DFT results

AlGaIn2SiTe4 (P-3m1, #164) by r2SCAN+rVV10 => lattice thermal conductivity along the a axis at 300 K from the Boltzmann transport equation with r2SCAN 10.02 W/(m·K), lattice contribution to the thermal conductivity along b at 300 K (Boltzmann transport, r2SCAN meta-GGA) 10.02 W/(m·K), lattice thermal conductivity along [001] at 300 K obtained by solving the BTE with r2SCAN force constants 0.39 W/(m·K), phonon mean free path at 50% cumulative lattice thermal conductivity at 300 K (BTE, r2SCAN) 53.8 nm, isotope-pure κ_ph at T = 300 K, averaged over directions (BTE, r2SCAN) 7.22 W/(m·K), four-phonon contribution to the total scattering rate of heat-carrying phonons at 300 K (BTE, r2SCAN) 12.0 %
Ga2Mn2S5 (P-3m1, #164) by r2SCAN+rVV10 (remark: without scattering by spins) => lattice thermal conductivity along the a axis at 300 K from the Boltzmann transport equation with r2SCAN 6.97 W/(m·K), lattice contribution to the thermal conductivity along b at 300 K (Boltzmann transport, r2SCAN meta-GGA) 6.97 W/(m·K), lattice thermal conductivity along [001] at 300 K obtained by solving the BTE with r2SCAN force constants 1.14 W/(m·K), isotope-pure κ_ph at T = 300 K, averaged over directions (BTE, r2SCAN) 5.09 W/(m·K), highest directional κ_L at 300 K (r2SCAN+vdW) 7.0 W/(m·K)
VCu3SeS3 (Pmn21, #31) by r2SCAN+rVV10 => lattice thermal conductivity along the a axis at 300 K from the Boltzmann transport equation with r2SCAN 3.05 W/(m·K), lattice contribution to the thermal conductivity along b at 300 K (Boltzmann transport, r2SCAN meta-GGA) 2.91 W/(m·K), lattice thermal conductivity along [001] at 300 K obtained by solving the BTE with r2SCAN force constants 3.86 W/(m·K), phonon mean free path at 50% cumulative lattice thermal conductivity at 300 K (BTE, r2SCAN) 71.8 nm, isotope-pure κ_ph at T = 300 K, averaged over directions (BTE, r2SCAN) 3.31 W/(m·K), four-phonon contribution to the total scattering rate of heat-carrying phonons at 300 K (BTE, r2SCAN) 23.8 %
Hf2BiPrO7 (P21, #4) by r2SCAN meta-GGA => lattice thermal conductivity along the a axis at 300 K from the Boltzmann transport equation with r2SCAN 1.75 W/(m·K), lattice contribution to the thermal conductivity along b at 300 K (Boltzmann transport, r2SCAN meta-GGA) 1.33 W/(m·K), lattice thermal conductivity along [001] at 300 K obtained by solving the BTE with r2SCAN force constants 1.05 W/(m·K), phonon mean free path at 50% cumulative lattice thermal conductivity at 300 K (BTE, r2SCAN) 18.3 nm, isotope-pure κ_ph at T = 300 K, averaged over directions (BTE, r2SCAN) 1.37 W/(m·K), four-phonon contribution to the total scattering rate of heat-carrying phonons at 300 K (BTE, r2SCAN) 11.8 %
Ga3In2O6N (Imm2, #44) by r2SCAN meta-GGA => lattice thermal conductivity along the a axis at 300 K from the Boltzmann transport equation with r2SCAN 35.84 W/(m·K), lattice contribution to the thermal conductivity along b at 300 K (Boltzmann transport, r2SCAN meta-GGA) 6.77 W/(m·K), lattice thermal conductivity along [001] at 300 K obtained by solving the BTE with r2SCAN force constants 16.02 W/(m·K), phonon mean free path at 50% cumulative lattice thermal conductivity at 300 K (BTE, r2SCAN) 68.7 nm, isotope-pure κ_ph at T = 300 K, averaged over directions (BTE, r2SCAN) 19.79 W/(m·K), four-phonon contribution to the total scattering rate of heat-carrying phonons at 300 K (BTE, r2SCAN) 6.1 %
MoSi2 (Pnma, #62) by r2SCAN meta-GGA (remark: without scattering by electrons; metallic, and in good metals electrons carry most of the heat; the lattice part leaves out scattering by electrons, so may be too high) => lattice thermal conductivity along the a axis at 300 K from the Boltzmann transport equation with r2SCAN 27.61 W/(m·K), lattice contribution to the thermal conductivity along b at 300 K (Boltzmann transport, r2SCAN meta-GGA) 35.59 W/(m·K), lattice thermal conductivity along [001] at 300 K obtained by solving the BTE with r2SCAN force constants 34.37 W/(m·K), isotope-pure κ_ph at T = 300 K, averaged over directions (BTE, r2SCAN) 38.83 W/(m·K), lattice thermal conductivity along the most conductive direction at 300 K (BTE, r2SCAN) 35.59 W/(m·K); vs observed: MoSi2 (I4/mmm): thermal conductivity 48.5 W/(m K) (293 K), thermal conductivity 51.8 W/(m K) (293 K)
VMg3S4 (R-3m, #166) by r2SCAN+rVV10 (remark: without scattering by spins) => lattice thermal conductivity along the a axis at 300 K from the Boltzmann transport equation with r2SCAN 10.87 W/(m·K), lattice contribution to the thermal conductivity along b at 300 K (Boltzmann transport, r2SCAN meta-GGA) 10.87 W/(m·K), lattice thermal conductivity along [001] at 300 K obtained by solving the BTE with r2SCAN force constants 9.08 W/(m·K), isotope-pure κ_ph at T = 300 K, averaged over directions (BTE, r2SCAN) 10.61 W/(m·K), lattice thermal conductivity along the most conductive direction at 300 K (BTE, r2SCAN) 10.87 W/(m·K)
SnCdAg2Se4 (Pmn21, #31) by r2SCAN meta-GGA => lattice thermal conductivity along the a axis at 300 K from the Boltzmann transport equation with r2SCAN 0.68 W/(m·K), lattice contribution to the thermal conductivity along b at 300 K (Boltzmann transport, r2SCAN meta-GGA) 0.46 W/(m·K), lattice thermal conductivity along [001] at 300 K obtained by solving the BTE with r2SCAN force constants 0.64 W/(m·K), phonon mean free path at 50% cumulative lattice thermal conductivity at 300 K (BTE, r2SCAN) 16.5 nm, isotope-pure κ_ph at T = 300 K, averaged over directions (BTE, r2SCAN) 0.60 W/(m·K), four-phonon contribution to the total scattering rate of heat-carrying phonons at 300 K (BTE, r2SCAN) 35.5 %
BeGeN2 (Pmc21) by r2SCAN meta-GGA => lattice thermal conductivity along the a axis at 300 K from the Boltzmann transport equation with r2SCAN 116.08 W/(m·K), lattice contribution to the thermal conductivity along b at 300 K (Boltzmann transport, r2SCAN meta-GGA) 56.17 W/(m·K), lattice thermal conductivity along [001] at 300 K obtained by solving the BTE with r2SCAN force constants 60.84 W/(m·K), phonon mean free path at 50% cumulative lattice thermal conductivity at 300 K (BTE, r2SCAN) 184.4 nm, isotope-pure κ_ph at T = 300 K, averaged over directions (BTE, r2SCAN) 101.27 W/(m·K), four-phonon contribution to the total scattering rate of heat-carrying phonons at 300 K (BTE, r2SCAN) 1.0 %
PdNiCs4SbP3 (P21/m, #11) by r2SCAN meta-GGA => lattice thermal conductivity along the a axis at 300 K from the Boltzmann transport equation with r2SCAN 0.36 W/(m·K), lattice contribution to the thermal conductivity along b at 300 K (Boltzmann transport, r2SCAN meta-GGA) 0.66 W/(m·K), lattice thermal conductivity along [001] at 300 K obtained by solving the BTE with r2SCAN force constants 0.30 W/(m·K), phonon mean free path at 50% cumulative lattice thermal conductivity at 300 K (BTE, r2SCAN) 3.8 nm, isotope-pure κ_ph at T = 300 K, averaged over directions (BTE, r2SCAN) 0.45 W/(m·K), four-phonon contribution to the total scattering rate of heat-carrying phonons at 300 K (BTE, r2SCAN) 17.5 %
In3AsSe3 (Cm, #8) by r2SCAN+rVV10 => lattice thermal conductivity along the a axis at 300 K from the Boltzmann transport equation with r2SCAN 1.88 W/(m·K), lattice contribution to the thermal conductivity along b at 300 K (Boltzmann transport, r2SCAN meta-GGA) 3.46 W/(m·K), lattice thermal conductivity along [001] at 300 K obtained by solving the BTE with r2SCAN force constants 1.72 W/(m·K), phonon mean free path at 50% cumulative lattice thermal conductivity at 300 K (BTE, r2SCAN) 21.5 nm, isotope-pure κ_ph at T = 300 K, averaged over directions (BTE, r2SCAN) 2.35 W/(m·K), four-phonon contribution to the total scattering rate of heat-carrying phonons at 300 K (BTE, r2SCAN) 34.1 %
shandite-type SnInCo3S2 by r2SCAN meta-GGA => lattice thermal conductivity along the a axis at 300 K from the Boltzmann transport equation with r2SCAN 6.59 W/(m·K), lattice contribution to the thermal conductivity along b at 300 K (Boltzmann transport, r2SCAN meta-GGA) 6.59 W/(m·K), lattice thermal conductivity along [001] at 300 K obtained by solving the BTE with r2SCAN force constants 3.85 W/(m·K), phonon mean free path at 50% cumulative lattice thermal conductivity at 300 K (BTE, r2SCAN) 16.7 nm, isotope-pure κ_ph at T = 300 K, averaged over directions (BTE, r2SCAN) 5.77 W/(m·K), four-phonon contribution to the total scattering rate of heat-carrying phonons at 300 K (BTE, r2SCAN) 10.6 %
Be3CoS4 (P3m1) by r2SCAN meta-GGA (remark: without scattering by spins) => lattice thermal conductivity along the a axis at 300 K from the Boltzmann transport equation with r2SCAN 49.61 W/(m·K), lattice contribution to the thermal conductivity along b at 300 K (Boltzmann transport, r2SCAN meta-GGA) 49.61 W/(m·K), lattice thermal conductivity along [001] at 300 K obtained by solving the BTE with r2SCAN force constants 15.91 W/(m·K), isotope-pure κ_ph at T = 300 K, averaged over directions (BTE, r2SCAN) 39.85 W/(m·K), lattice thermal conductivity along the most conductive direction at 300 K (BTE, r2SCAN) 49.61 W/(m·K)
Ni3MgO7 (P63, #173) by r2SCAN meta-GGA => lattice thermal conductivity along the a axis at 300 K from the Boltzmann transport equation with r2SCAN 24.87 W/(m·K), lattice contribution to the thermal conductivity along b at 300 K (Boltzmann transport, r2SCAN meta-GGA) 24.87 W/(m·K), lattice thermal conductivity along [001] at 300 K obtained by solving the BTE with r2SCAN force constants 4.54 W/(m·K), phonon mean free path at 50% cumulative lattice thermal conductivity at 300 K (BTE, r2SCAN) 75.0 nm, isotope-pure κ_ph at T = 300 K, averaged over directions (BTE, r2SCAN) 18.79 W/(m·K), four-phonon contribution to the total scattering rate of heat-carrying phonons at 300 K (BTE, r2SCAN) 5.6 %
Ga2CdGeAs4 (Pmn21, #31) by r2SCAN+rVV10 => lattice thermal conductivity along the a axis at 300 K from the Boltzmann transport equation with r2SCAN 11.13 W/(m·K), lattice contribution to the thermal conductivity along b at 300 K (Boltzmann transport, r2SCAN meta-GGA) 10.47 W/(m·K), lattice thermal conductivity along [001] at 300 K obtained by solving the BTE with r2SCAN force constants 10.89 W/(m·K), phonon mean free path at 50% cumulative lattice thermal conductivity at 300 K (BTE, r2SCAN) 217.0 nm, isotope-pure κ_ph at T = 300 K, averaged over directions (BTE, r2SCAN) 11.01 W/(m·K), four-phonon contribution to the total scattering rate of heat-carrying phonons at 300 K (BTE, r2SCAN) 10.4 %
ZnHgTe2 (Ibam, #72) by r2SCAN+rVV10 => lattice thermal conductivity along the a axis at 300 K from the Boltzmann transport equation with r2SCAN 1.58 W/(m·K), lattice contribution to the thermal conductivity along b at 300 K (Boltzmann transport, r2SCAN meta-GGA) 0.59 W/(m·K), lattice thermal conductivity along [001] at 300 K obtained by solving the BTE with r2SCAN force constants 1.63 W/(m·K), phonon mean free path at 50% cumulative lattice thermal conductivity at 300 K (BTE, r2SCAN) 17.2 nm, isotope-pure κ_ph at T = 300 K, averaged over directions (BTE, r2SCAN) 1.28 W/(m·K), four-phonon contribution to the total scattering rate of heat-carrying phonons at 300 K (BTE, r2SCAN) 27.0 %
Al2S3 (Cc) by r2SCAN meta-GGA => lattice thermal conductivity along the a axis at 300 K from the Boltzmann transport equation with r2SCAN 10.23 W/(m·K), lattice contribution to the thermal conductivity along b at 300 K (Boltzmann transport, r2SCAN meta-GGA) 8.22 W/(m·K), lattice thermal conductivity along [001] at 300 K obtained by solving the BTE with r2SCAN force constants 13.08 W/(m·K), phonon mean free path at 50% cumulative lattice thermal conductivity at 300 K (BTE, r2SCAN) 83.1 nm, isotope-pure κ_ph at T = 300 K, averaged over directions (BTE, r2SCAN) 10.03 W/(m·K), four-phonon contribution to the total scattering rate of heat-carrying phonons at 300 K (BTE, r2SCAN) 11.7 %
CdGe6Te7 (R3m, #160) by r2SCAN+rVV10 => lattice thermal conductivity along the a axis at 300 K from the Boltzmann transport equation with r2SCAN 1.70 W/(m·K), lattice contribution to the thermal conductivity along b at 300 K (Boltzmann transport, r2SCAN meta-GGA) 1.70 W/(m·K), lattice thermal conductivity along [001] at 300 K obtained by solving the BTE with r2SCAN force constants 0.63 W/(m·K), phonon mean free path at 50% cumulative lattice thermal conductivity at 300 K (BTE, r2SCAN) 6.7 nm, isotope-pure κ_ph at T = 300 K, averaged over directions (BTE, r2SCAN) 1.36 W/(m·K), four-phonon contribution to the total scattering rate of heat-carrying phonons at 300 K (BTE, r2SCAN) 16.0 %
eulytine-type Bi4Ge3O12 by r2SCAN meta-GGA => lattice thermal conductivity along the a axis at 300 K from the Boltzmann transport equation with r2SCAN 1.93 W/(m·K), lattice contribution to the thermal conductivity along b at 300 K (Boltzmann transport, r2SCAN meta-GGA) 1.93 W/(m·K), lattice thermal conductivity along [001] at 300 K obtained by solving the BTE with r2SCAN force constants 1.93 W/(m·K), phonon mean free path at 50% cumulative lattice thermal conductivity at 300 K (BTE, r2SCAN) 51.3 nm, isotope-pure κ_ph at T = 300 K, averaged over directions (BTE, r2SCAN) 2.08 W/(m·K), four-phonon contribution to the total scattering rate of heat-carrying phonons at 300 K (BTE, r2SCAN) 12.5 %; vs observed: thermal conductivity 2.59 W/(m K) (eulytine, single crystal, 300 K)
Ge2Te3 (P-31m, #162) by r2SCAN+rVV10 (remark: without scattering by electrons) => lattice thermal conductivity along the a axis at 300 K from the Boltzmann transport equation with r2SCAN 2.40 W/(m·K), lattice contribution to the thermal conductivity along b at 300 K (Boltzmann transport, r2SCAN meta-GGA) 2.40 W/(m·K), lattice thermal conductivity along [001] at 300 K obtained by solving the BTE with r2SCAN force constants 0.94 W/(m·K), lattice thermal conductivity along the most conductive direction at 300 K (BTE, r2SCAN) 2.40 W/(m·K)
Al4Si3O12 (I4122, #98) by r2SCAN meta-GGA => lattice thermal conductivity along the a axis at 300 K from the Boltzmann transport equation with r2SCAN 11.35 W/(m·K), lattice contribution to the thermal conductivity along b at 300 K (Boltzmann transport, r2SCAN meta-GGA) 11.35 W/(m·K), lattice thermal conductivity along [001] at 300 K obtained by solving the BTE with r2SCAN force constants 8.85 W/(m·K), phonon mean free path at 50% cumulative lattice thermal conductivity at 300 K (BTE, r2SCAN) 53.7 nm, isotope-pure κ_ph at T = 300 K, averaged over directions (BTE, r2SCAN) 10.53 W/(m·K), four-phonon contribution to the total scattering rate of heat-carrying phonons at 300 K (BTE, r2SCAN) 2.2 %
tetragonal gamma-AlLiO2 by r2SCAN meta-GGA => lattice thermal conductivity along the a axis at 300 K from the Boltzmann transport equation with r2SCAN 16.97 W/(m·K), lattice contribution to the thermal conductivity along b at 300 K (Boltzmann transport, r2SCAN meta-GGA) 16.97 W/(m·K), lattice thermal conductivity along [001] at 300 K obtained by solving the BTE with r2SCAN force constants 21.31 W/(m·K), phonon mean free path at 50% cumulative lattice thermal conductivity at 300 K (BTE, r2SCAN) 73.3 nm, isotope-pure κ_ph at T = 300 K, averaged over directions (BTE, r2SCAN) 18.59 W/(m·K), four-phonon contribution to the total scattering rate of heat-carrying phonons at 300 K (BTE, r2SCAN) 5.0 %; vs observed: thermal conductivity 13.5 W/(m K) (300 K, experimental value quoted from Ortiz et al.)
In4AsP3 (I-42m, #121) by r2SCAN+rVV10 => lattice thermal conductivity along the a axis at 300 K from the Boltzmann transport equation with r2SCAN 36.02 W/(m·K), lattice contribution to the thermal conductivity along b at 300 K (Boltzmann transport, r2SCAN meta-GGA) 36.02 W/(m·K), lattice thermal conductivity along [001] at 300 K obtained by solving the BTE with r2SCAN force constants 29.67 W/(m·K), phonon mean free path at 50% cumulative lattice thermal conductivity at 300 K (BTE, r2SCAN) 728.8 nm, isotope-pure κ_ph at T = 300 K, averaged over directions (BTE, r2SCAN) 34.02 W/(m·K), four-phonon contribution to the total scattering rate of heat-carrying phonons at 300 K (BTE, r2SCAN) 25.8 %
GaCdCuS3 (Cm, #8) by r2SCAN meta-GGA => lattice thermal conductivity along the a axis at 300 K from the Boltzmann transport equation with r2SCAN 5.70 W/(m·K), lattice contribution to the thermal conductivity along b at 300 K (Boltzmann transport, r2SCAN meta-GGA) 7.25 W/(m·K), lattice thermal conductivity along [001] at 300 K obtained by solving the BTE with r2SCAN force constants 5.45 W/(m·K), phonon mean free path at 50% cumulative lattice thermal conductivity at 300 K (BTE, r2SCAN) 121.7 nm, isotope-pure κ_ph at T = 300 K, averaged over directions (BTE, r2SCAN) 6.33 W/(m·K), four-phonon contribution to the total scattering rate of heat-carrying phonons at 300 K (BTE, r2SCAN) 18.5 %
delafossite InCuO2 (R-3m, #166) by r2SCAN meta-GGA => lattice thermal conductivity along the a axis at 300 K from the Boltzmann transport equation with r2SCAN 26.49 W/(m·K), lattice contribution to the thermal conductivity along b at 300 K (Boltzmann transport, r2SCAN meta-GGA) 26.49 W/(m·K), lattice thermal conductivity along [001] at 300 K obtained by solving the BTE with r2SCAN force constants 37.10 W/(m·K), phonon mean free path at 50% cumulative lattice thermal conductivity at 300 K (BTE, r2SCAN) 151.1 nm, isotope-pure κ_ph at T = 300 K, averaged over directions (BTE, r2SCAN) 30.78 W/(m·K), four-phonon contribution to the total scattering rate of heat-carrying phonons at 300 K (BTE, r2SCAN) 9.6 %
InAuSiTe4 (C2, #5) by r2SCAN+rVV10 => lattice thermal conductivity along the a axis at 300 K from the Boltzmann transport equation with r2SCAN 0.73 W/(m·K), lattice contribution to the thermal conductivity along b at 300 K (Boltzmann transport, r2SCAN meta-GGA) 1.67 W/(m·K), lattice thermal conductivity along [001] at 300 K obtained by solving the BTE with r2SCAN force constants 0.94 W/(m·K), phonon mean free path at 50% cumulative lattice thermal conductivity at 300 K (BTE, r2SCAN) 15.1 nm, isotope-pure κ_ph at T = 300 K, averaged over directions (BTE, r2SCAN) 1.03 W/(m·K), four-phonon contribution to the total scattering rate of heat-carrying phonons at 300 K (BTE, r2SCAN) 15.1 %
As2O5 (P41212, #92) by r2SCAN meta-GGA => lattice thermal conductivity along the a axis at 300 K from the Boltzmann transport equation with r2SCAN 3.05 W/(m·K), lattice contribution to the thermal conductivity along b at 300 K (Boltzmann transport, r2SCAN meta-GGA) 3.05 W/(m·K), lattice thermal conductivity along [001] at 300 K obtained by solving the BTE with r2SCAN force constants 8.67 W/(m·K), phonon mean free path at 50% cumulative lattice thermal conductivity at 300 K (BTE, r2SCAN) 18.2 nm, isotope-pure κ_ph at T = 300 K, averaged over directions (BTE, r2SCAN) 4.94 W/(m·K), four-phonon contribution to the total scattering rate of heat-carrying phonons at 300 K (BTE, r2SCAN) 14.7 %
alpha-Al2O3 (R-3c) by r2SCAN meta-GGA => lattice thermal conductivity along the a axis at 300 K from the Boltzmann transport equation with r2SCAN 34.67 W/(m·K), lattice contribution to the thermal conductivity along b at 300 K (Boltzmann transport, r2SCAN meta-GGA) 34.67 W/(m·K), lattice thermal conductivity along [001] at 300 K obtained by solving the BTE with r2SCAN force constants 38.19 W/(m·K), phonon mean free path at 50% cumulative lattice thermal conductivity at 300 K (BTE, r2SCAN) 49.4 nm, isotope-pure κ_ph at T = 300 K, averaged over directions (BTE, r2SCAN) 35.90 W/(m·K), four-phonon contribution to the total scattering rate of heat-carrying phonons at 300 K (BTE, r2SCAN) 3.0 %; vs observed: thermal conductivity 0.3 W/(cm K) (corundum, in the basal plane, 298 K), thermal conductivity 35 W/(m K) (sapphire, single crystal, along c, 311 K, high vacuum apparatus)
Lu2BaO4 (Pnma, #62) by r2SCAN meta-GGA => lattice thermal conductivity along the a axis at 300 K from the Boltzmann transport equation with r2SCAN 5.31 W/(m·K), lattice contribution to the thermal conductivity along b at 300 K (Boltzmann transport, r2SCAN meta-GGA) 10.93 W/(m·K), lattice thermal conductivity along [001] at 300 K obtained by solving the BTE with r2SCAN force constants 4.68 W/(m·K), phonon mean free path at 50% cumulative lattice thermal conductivity at 300 K (BTE, r2SCAN) 40.7 nm, isotope-pure κ_ph at T = 300 K, averaged over directions (BTE, r2SCAN) 7.00 W/(m·K), four-phonon contribution to the total scattering rate of heat-carrying phonons at 300 K (BTE, r2SCAN) 5.0 %
ZnMg5Sb4 (I212121, #24) by r2SCAN meta-GGA => lattice thermal conductivity along the a axis at 300 K from the Boltzmann transport equation with r2SCAN 1.80 W/(m·K), lattice contribution to the thermal conductivity along b at 300 K (Boltzmann transport, r2SCAN meta-GGA) 1.73 W/(m·K), lattice thermal conductivity along [001] at 300 K obtained by solving the BTE with r2SCAN force constants 1.82 W/(m·K), phonon mean free path at 50% cumulative lattice thermal conductivity at 300 K (BTE, r2SCAN) 89.4 nm, isotope-pure κ_ph at T = 300 K, averaged over directions (BTE, r2SCAN) 1.79 W/(m·K), four-phonon contribution to the total scattering rate of heat-carrying phonons at 300 K (BTE, r2SCAN) 10.2 %
ZnSi2PN5 (P21, #4) by r2SCAN meta-GGA => lattice thermal conductivity along the a axis at 300 K from the Boltzmann transport equation with r2SCAN 14.07 W/(m·K), lattice contribution to the thermal conductivity along b at 300 K (Boltzmann transport, r2SCAN meta-GGA) 20.65 W/(m·K), lattice thermal conductivity along [001] at 300 K obtained by solving the BTE with r2SCAN force constants 18.40 W/(m·K), phonon mean free path at 50% cumulative lattice thermal conductivity at 300 K (BTE, r2SCAN) 198.4 nm, isotope-pure κ_ph at T = 300 K, averaged over directions (BTE, r2SCAN) 18.33 W/(m·K), four-phonon contribution to the total scattering rate of heat-carrying phonons at 300 K (BTE, r2SCAN) 6.6 %
Ta4Ir4Rb3CsO24 (P312, #149) by r2SCAN meta-GGA (remark: without scattering by spins) => lattice thermal conductivity along the a axis at 300 K from the Boltzmann transport equation with r2SCAN 2.22 W/(m·K), lattice contribution to the thermal conductivity along b at 300 K (Boltzmann transport, r2SCAN meta-GGA) 2.22 W/(m·K), lattice thermal conductivity along [001] at 300 K obtained by solving the BTE with r2SCAN force constants 0.48 W/(m·K), isotope-pure κ_ph at T = 300 K, averaged over directions (BTE, r2SCAN) 1.64 W/(m·K), lattice thermal conductivity along the most conductive direction at 300 K (BTE, r2SCAN) 2.22 W/(m·K)